Computed values

formula & space group & case & theory & calculated band gap E_g [eV] & measured \\
\hline
Ga4NPAs2 & I-4 & -1% biaxial strain in the (001) plane & DFT-PBEsol & 0.50 & - \\
monoclinic HfO2 & P21/c & - & PBE0@PBE & 6.59 & band gap 5.9 eV \\
Sc₂Y₃GaN₆ & P4mm, #99 & - & revPBE & 0.26 & - \\
CsLiSO & P3m1, #156 & - & revTPSS & 1.17 & - \\
Ga₂AlNAs₂ & Cm, #8 & - & DFT-PBEsol & 0.00 & - \\
S & P3121 & - & PBE0+D4+SOC & 3.73 & S (native sulfur, Fddd): band gap 2.6 eV (approximate) \\
GaAl₆BN₈ & P-42m, #111 & - & WC & 3.17 & - \\
GeO (germanium(II) oxide) & Cmc2₁, #36 & - & HSE06@PBE & 2.72 & - \\
Pb₂HfZrO₆ & Fm-3m, #225 & - & PBE0@PBE & 4.19 & - \\
GaP & P-6m2 & - & PW91 & 0.00 & GaP (phase not stated): band gap 2.24 eV (indirect, approximate) \\
Cs4Au6S5 & P31m & - & HSE06@PBE & 3.14 & - \\
GaTe (gallium(II) telluride) & - & 2D sheet, uniaxial strain of +1.5% in the sheet plane, transverse to the shortest primitive vector & HSE06@PBE & 1.92 & - \\
SnS2 & Fd-3m & +0.8% uniaxial strain along [111] & DFT-PBEsol & 1.05 & unstrained SnS2 (CdI2 type, P-3m1): band gap 2.22 eV (single crystal, 300 K, indirect, allowed transitions, optical absorption) \\
CsRbF2 & P4/mmm & - & DFT-PBEsol & 5.16 & - \\
Ga₂AlPAs₂ & P3m1, #156 & uniaxially strained by -2.4% along [0001] & GW (G0W0@LDA) & 1.12 & - \\
LaPd₂Sb₂ & P4/nmm, #129 & strained +3.38% in shear between [110] and [001] & DFT-PBE & 0.00 & unstrained LaPd2Sb2 (CaBe2Ge2 type, P4/nmm): band gap 0 eV (a metal, no gap) \\